Calculated properties

Compound & Space group & Case & Functional & Remark & Result & measured \\
\hline
PdAl & R-3m & - & r2SCAN+SOC & - & electronic density of states near the Fermi level (within about 0.4 eV) 0.308 states/eV per atom & - \\
InAl$_2$P$_2$Sb & Imm2 & in the InAl$_2$P$_2$As lattice & hybrid DFT (HSE06) & - & calculated band gap E$_g$ 0.7 eV & - \\
BaAg$_2$P$_4$ & Fddd & - & hybrid DFT (HSE06) & - & calculated direct band gap 0.967 eV & - \\
L12 Pt$_3$In & - & +1.5% uniaxial strain parallel to [111] & hybrid DFT (HSE06) & without LO-TO splitting & highest phonon wavenumber at q = 0 (without LO–TO splitting) 184 cm^-1 & - \\
B$_3$AlP$_3$Sb & Cm & - & hybrid DFT (HSE06) & - & min. optical phonon freq. at Γ (imag. as negative) 121.8 cm^-1 & - \\
BiSb$_3$S$_4$Te$_2$ & Pm & - & HSE06+D3(BJ) & - & volume per atom 26 Å3/atom & - \\
VFeCoGe & F-43m & - & DFT (r2SCAN) & - & E$_f$ -0.2 eV/atom & - \\
IrRu$_3$ & P6$_3$/mmc & - & hybrid DFT (HSE06) & - & volume per atom 13 Å3/atom & - \\
YCuTe$_2$ & P-3m1 & - & DFT (LDA) & - & calculated direct band gap 0.634 eV & - \\
TiBiS$_2$ & P-6m2 & - & DFT (LDA) & - & magnetic moment per atom 0.0 μB per atom & - \\
TaZr$_3$C$_2$N$_2$ & P-6m2 & - & PET-OMat-S (machine-learned potential) & - & min. optical phonon freq. at Γ (imag. as negative) 101.2 cm^-1 & - \\
MgCdZn$_2$S$_4$ & P-42m & -2% (001) biaxial strain & PET-OMAD-S (machine-learned potential) & - & volume per atom 21 Å3/atom & - \\
lithium aluminum disulfide (LiAlS$_2$) & P-4m2 & - & PET-MAD-S 1.6+D3(BJ) (machine-learned potential) & - & bulk elastic modulus 53 GPa & - \\
Ta3Nb4 & I4/mmm & -0.8% biaxial strain in the (001) plane & DFT-PBEsol & without LO-TO splitting & highest phonon wavenumber at q = 0 (without LO–TO splitting) 207 cm^-1 & - \\
GeS2 & P21/c & - & rVV10 & - & volume per atom 25 Å3/atom & GeS2 (I-42d): volume 22.88 Å³/atom (diffraction) \\
MgY$_2$F$_8$ & C2/m & - & B3LYP & without LO-TO splitting & highest phonon wavenumber at q = 0 (without LO–TO splitting) 591 cm^-1 & - \\
rock-salt strontium oxide & Fm-3m & +2.25% uniaxial strain parallel to [001] & mBEEF & - & volume per atom 18 Å3/atom & unstrained SrO (Fm-3m): volume 17.01 Å³/atom (diffraction) \\
Pt$_3$IrSi$_2$ & P-4m2 & - & OFR2 & - & electronic density of states near the Fermi level (within about 0.2 eV) 0.149 states/eV per atom & - \\
Sn$_2$WMoS$_8$ & P3m1 & - & r2SCAN+rVV10 & - & cell parameter a 3.373 angstrom; unit-cell edge length c 24.67 angstrom; ρ 5.286 g/cm^3; mean nearest-neighbor separation 2.498 angstrom & - \\
ZrCoPtZn & F-43m & in the ZrCoNiZn lattice & rSCAN & - & magnetic moment per atom 0.3 μB per atom & - \\
Sc2TiN2 & Immm & - & DFT (r2SCAN) & - & E$_f$ -1.7 eV/atom & - \\
ZrRuSn & P-62m & in the ZrRuAl lattice & DFT-PBEsol & - & mean nearest-neighbor separation 2.668 angstrom; avg. NN distance at the Sn site (4 neighbors) 2.621 angstrom & - \\
RbY$_2$TlS$_4$ & P-6m2 & - & PBEsol+SOC & doubtful & CBM effective mass 1.39 m₀ & - \\
AlW$_3$ & P4/mmm & - & HISS & - & calculated band gap E$_g$ 0.0 eV & - \\
MgGeTe$_2$ & R-3m & - & DFT-PBEsol & doubtful: the gap is so narrow that the bands may be inverted & CBM effective mass 0.19 m₀ & - \\
In$_2$AlBAs$_4$ & Amm2 & at 4 gigapascals & B1WC & - & volume per atom 21 Å3/atom & - \\
NaMg$_2$InS$_4$ & I-42m & - & hybrid DFT (HSE06) & - & E$_f$ -1.3 eV/atom & - \\
Mo2RhAl & P4/mmm & - & PET-OMAD-S (machine-learned potential) & - & min. optical phonon freq. at Γ (imag. as negative) 95.47 cm^-1 & - \\
TiRhCuGa & F-43m & - & hybrid DFT (HSE06) & - & min. optical phonon freq. at Γ (imag. as negative) 103.3 cm^-1 & - \\
Al4SiGe3P4 & Cm & - & hybrid DFT (HSE06) & - & calculated direct band gap 1.376 eV & - \\
CrAl$_4$ & Im-3m & - & GAM & - & min. optical phonon freq. at Γ (imag. as negative) -126.8 cm^-1 & - \\
CsRbNaAlH$_6$ & F-43m & +1% (001) biaxial strain & HLE16 & - & direction-averaged optical dielectric constant 2.883; directionally averaged long-wavelength refractive index 1.698; extraordinary minus ordinary refractive index -0.004 & - \\